tetragonal Sr2HfO4 (strontium hafnium oxide) [I4/mmm], at 15 GPa
functional: LDA (VWN)
calculated smallest direct gap: 3.611 eV

gamma-TaNO, +2.25% shear strain between [100] and [010]
functional: TASK
calculated smallest direct gap: 3.312 eV
experimental value: unstrained TaNO (C2/m): smallest direct gap 2.59 eV (powder, optical)